Calculations on monoclinic potassium iridium oxide K6Ir2O7 (C2/m, #12) with DFT-r2SCAN yield a V/N of 19.5 Å³ per atom.

Calculations on hexagonal molybdenum cobalt silicide Mo2Co3Si (P6_3/mmc, #194) with DFT-r2SCAN yield a V/N of 11.9 Å³ per atom.

Calculations on L21 Au2TiIn with DFT-PBE yield a V/N of 18.5 Å³ per atom. When it is measured, the volume is 17.38 Å³/atom (diffraction).

Calculations on rhombohedral B2O2S (R3, #146) with DFT-PBE yield a V/N of 25.6 Å³ per atom.

With r2SCAN+D4, we obtain for tetragonal Bi2O2BrCl (P4mm, #99) a V/N of 19.9 Å³ per atom.

With DFT-PBE, we obtain for cubic barium europium telluride Ba3EuTe4 (Pm-3m, #221) a V/N of 42.2 Å³ per atom.

With DFT-r2SCAN, we obtain for tetragonal La2Pt4Ge3P (P4mm, #99) a V/N of 19.0 Å³ per atom.

With r2SCAN+rVV10, we obtain for RbSc2NTe2 (P4/mmm) a V/N of 26.0 Å³ per atom.

Calculations on hexacelsian (barium aluminum silicate) (P-3, #147) with DFT-r2SCAN yield a V/N of 14.6 Å³ per atom. When BaAl2Si2O8 (P21/c) is measured, the volume is 14.31 Å³/atom (diffraction).

With r2SCAN+rVV10, we obtain for trigonal cesium potassium zinc selenide Cs3KZnSe3 (P31c, #159) a V/N of 37.4 Å³ per atom.

Calculations on triclinic lithium magnesium tungsten oxide Li2MgW2O8 (P-1, #2) with DFT-r2SCAN yield a V/N of 10.4 Å³ per atom.

Calculations on monoclinic BaReO3Cl3 (Cc, #9) with r2SCAN+rVV10 yield a V/N of 22.4 Å³ per atom.

With r2SCAN+U, we obtain for monoclinic sodium manganese chromium oxide NaMn2CrO6 (C2/c, #15) a V/N of 12.2 Å³ per atom.

Calculations on D024 TiPt3 with DFT-PBE yield a V/N of 15.4 Å³ per atom. Experimentally, TiPt3 (P-3m1) has a volume of 14.61 Å³/atom (diffraction).

Calculations on monoclinic rhodium boride Rh7B2 (C2/m, #12) with DFT-r2SCAN yield a V/N of 12.2 Å³ per atom.

With DFT-r2SCAN, we obtain for BaBeTiO4 (Cm) a V/N of 15.2 Å³ per atom.